monoclinic ordered Ta₀.₅Nb₁.₅CoNi (Cm), m/n superlattice, m = 2, n = 2 by r2SCAN+rVV10 → atomic volume 14.1 Å³ per atom
tetragonal AuMgPtTa (P4mm), m/n superlattice, m = 1, n = 1 by OFR2 → atomic volume 16.3 Å³ per atom
monoclinic ordered Ba₀.₅Sr₀.₅C₂ (Cm), m/n superlattice, m = 1, n = 1 by r²SCAN → atomic volume 21.3 Å³ per atom
L12 Al₃Tm by CHGNet 0.3.0 (machine-learned potential) → atomic volume 18.8 Å³ per atom
tetragonal Ni₃W (P4/mmm) by r²SCAN → atomic volume 11.8 Å³ per atom
Ga2Al2PAs3 (Pmm2) by r²SCAN → atomic volume 22.2 Å³ per atom
hexagonal NbSe₄W (P-6m2) by GFN1-xTB (tight binding) → atomic volume 18.3 Å³ per atom
orthorhombic GeIr (Pnma) by GGA-PBEsol → atomic volume 15.4 Å³ per atom [observed: volume = 15.37 Å³/atom (diffraction)]
tetragonal Hf₄SnZn (P4/mmm), m/n superlattice, m = 1, n = 1 by vdW-DF3-opt1 → atomic volume 20.4 Å³ per atom
hexagonal LaCmCl₆ (P-6) by GGA-PBEsol → atomic volume 24.8 Å³ per atom
orthorhombic ordered Hf₀.₅Zr₀.₅NiSiGe (Pmm2), m/n superlattice, m = 1, n = 1 by r2SCAN+rVV10 → atomic volume 15.3 Å³ per atom
monoclinic Cu₄GeS₆Ti (Cm) by GGA-PBEsol → atomic volume 18.0 Å³ per atom
trigonal Cu₂GeZn₂ (P-3m1) by HSE06 → atomic volume 14.9 Å³ per atom
orthorhombic CoNiSc₂Zn₂ (Pmma), m/n superlattice, m = 2, n = 2 by GGA-PBEsol → atomic volume 14.4 Å³ per atom
orthorhombic HfPb₂ (Cmcm) by r²SCAN → atomic volume 25.0 Å³ per atom
trigonal AlCu₃GaHf₂Ni (P3m1), m/n superlattice, m = 2, n = 2 by GGA-PBEsol → atomic volume 14.6 Å³ per atom